Computed values

Within r²SCANh, rock-salt NaCl (space group Fm-3m) is found to have a static dielectric constant of 5.5. Experimentally, it has a static permittivity of 5.62 (rock-salt).
Within LDA, fluorite-type SrCl2 (space group Fm-3m) is found to have a static dielectric constant of 7.2. In the lab, it shows a static permittivity of 9.19 (298 K).
Li2SO4·H2O (space group P21, monoclinic) was studied in r²SCANh, where its static dielectric constant equals 5.2. As measured, Li2SO4·H2O (P21) has a static permittivity of 6.5 (298 K, epsilon33 component).
Within revPBE+D3, perovskite barium zirconium sulfide (space group Pnma, orthorhombic) is found to have a static dielectric constant of 65.9. Experimentally, it has a static permittivity of 80 (distorted perovskite (GdFeO3 type), single crystal, impedance spectroscopy).
ceria (CeO2) (space group Fm-3m) was studied in HSE06+D3, where its static dielectric constant equals 25.4. Measurements on it find a static permittivity of 26 (bulk).
Within PBE0, orthorhombic perovskite terbium orthoferrite is found to have a static dielectric constant of 25.6. In experiments on it, the static permittivity is 21.7 (orthorhombic perovskite, single crystal, along c, 300 K, infrared reflectivity fit).
CdIn2S4 (space group Fd-3m) was studied in HSEsol, where its static dielectric constant equals 12.1. Experimentally, CdIn2S4 (Fd-3m) has a static permittivity of 17.
Within r²SCAN0, lime (CaO) is found to have a static dielectric constant of 12.5. When it is measured, the static permittivity is 11.1 (infrared dielectric response).
Within RPBE, spinel zinc gallate (space group Fd-3m, cubic) is found to have a static dielectric constant of 12.6. Measurements on it find a static permittivity of 10.5 (microwave Hakki-Coleman resonator).
Within HSE06, wulfenite (lead molybdate) (space group I41/a, tetragonal) is found to have a static dielectric constant of 42.5. In the lab, it shows a static permittivity of 40.6 (tetragonal, along c).
barium sulfate (BaSO4) (space group Pnma, orthorhombic) was studied in PBE0, where its static dielectric constant equals 13.7. In the lab, it shows a static permittivity of 7.63 (principal axis III).
Within PBEsol+U, HoFeO3 (space group Pnma) (remark: on the crystal relaxed again in that, with a U of 3.5 eV on Fe) is found to have a static dielectric constant of 26.7.
BaSm2ZnO5 (space group Pnma, orthorhombic) was studied in r²SCAN+D3, where its static dielectric constant equals 20.6. As measured, it has a static permittivity of 19.5 (ceramic, at microwave frequency).
monoclinic lanthanum niobate was studied in r²SCAN+rVV10, where its static dielectric constant equals 23.1. Experiment gives it a static permittivity of 20 (ceramic, at microwave frequency).
Within r²SCANh, scheelite-type potassium periodate is found to have a static dielectric constant of 5.6. Measurements on it find a static permittivity of 5.09 (scheelite structure, polycrystal, 298 K).
barium tetratitanate (BaTi4O9) (space group Pmmn, orthorhombic) was studied in r²SCAN0, where its static dielectric constant equals 38.0. When it is measured, the static permittivity is 38 (ceramic, at 7 GHz).
sodium molybdate (Na2MoO4) (space group Fd-3m, cubic) was studied in BLYP, where its static dielectric constant equals 7.0. In experiments on it, the static permittivity is 4.1 (ceramic, microwave, 13.394 GHz).
NaClO3 (space group P213) was studied in revPBE, where its static dielectric constant equals 6.6. Experiment gives NaClO3 (P213) a static permittivity of 5.76 (301 K, unclamped, at 1 kHz).
monoclinic lithium carbonate was studied in B3LYP, where its static dielectric constant equals 5.2. Experiment gives Li2CO3 (C2/c) a static permittivity of 4.9 (monoclinic, at 166 kHz).
Within r²SCANh, chalcopyrite CuGaS2 (space group I-42d) is found to have a static dielectric constant of 8.9. When it is measured, the static permittivity is 9.53 (average over crystal directions).
Within PBEsol, columbite-(Mn) (manganese niobate) is found to have a static dielectric constant of 28.3. Measurements on MnNb2O6 (Pbcn) find a static permittivity of 20.9 (ceramic, at 6.8 GHz).
Within HSE06, beta-lead(II) fluoride is found to have a static dielectric constant of 40.8. As measured, it has a static permittivity of 29.3 (cubic, temperature doubtful, printed as about 20 K).
Within PBE0, BN (space group F-43m) is found to have a static dielectric constant of 6.7. In experiments on it, the static permittivity is 7.1 (300 K, infrared reflectivity).
Within RPBE, trigonal selenium (space group P3221, trigonal) (remark: it relaxed far from the starting structure) is found to have a static dielectric constant of 3.6. Experimentally, it has a static permittivity of 8.5 (trigonal).